Calculated properties

Formula; Symmetry; Case; experiment; Functional; Result
orthorhombic silver aluminum telluride (AgAlTe2); Amm2; -; AgAlTe2 (I-42d): volume = 29.31 Å³/atom (diffraction); PBEsol; volume 30.3 Å³/atom
rhombohedral Al4Ga3P6As; R3m; -; -; PBEsol; energy of formation -0.48 eV/atom
Ti4CoAl3; Cm; +0.5% biaxial strain in the (001) plane; -; r²SCAN; "lattice constant a 10.58 Å; lattice constant b 3.038 Å; lattice constant c 9.083 Å; density 4.461 g/cm³; mean distance to the nearest neighbour 2.615 Å; shortest distance from Al to its first shell of neighbours 2.551 Å"
orthorhombic SnGa2MgN4; Pmm2; -; -; PBEsol; elastic Debye temperature 524.7 K
In2SnGeSe4; P2/m; -; -; PBEsol; volume 24.3 Å³/atom
YScTe4; C2/c; -; -; PBEsol; density of states within about 0.4 eV of the Fermi level 0.375 states/eV per atom
4H-silicon; P63/mmc; -; Si (diamond structure, Fd-3m): band gap = 1.1 eV (0 K); SCAN; calculated band gap 0.82 eV
hexagonal Pb2Rh3Ba; P6/mmm; lattice fixed to that of BaRh3Sn2; -; HSE06; calculated band gap 0.00 eV
cubic phosphorus (P); Pm-3m; at p = 2.5 GPa; P (Cmce) at ambient pressure: volume = 19.03 Å³/atom (293 K, diffraction); LDA; volume 13.8 Å³/atom
trigonal Lu2MgS3; P-3m1; -; -; HSE06; energy of formation -1.84 eV/atom
niobium disulfide (NbS2); -; 2D slab, in-plane uniaxial ε = +2%, ⊥ shortest lattice translation; -; PET-OMat-S (machine-learned potential); lowest optical phonon at the zone centre (negative if imaginary) 173.1 cm⁻¹
Mg2Zn2Se3Te; P3m1; -; -; BEEF-vdW; calculated smallest direct gap 0.745 eV
orthorhombic SnGeSi8; Imm2; -; -; revTPSS; energy of formation 0.07 eV/atom
InS; Pnnm; +1.5% shear strain between [010] and [001]; unstrained InS (Pnnm): band gap = 1.9 eV (single crystal, 300 K, optical measurements); HSE06; calculated band gap 2.22 eV
tetragonal Bi3Cd4Cs; P4/mmm; under uniaxial strain of -1.2% in the [110] direction; -; PBEsol; "density of states within about 0.2 eV of the Fermi level 0.197 states/eV per atom; energy relative to the unstrained cell 0.303 meV/atom; uniaxial stress, positive in tension -0.196 GPa"
trigonal Hg7MgS4Se4; P3m1; (11-20) in-plane biaxial strain of -1.2%; -; HSE06; calculated smallest direct gap 0.201 eV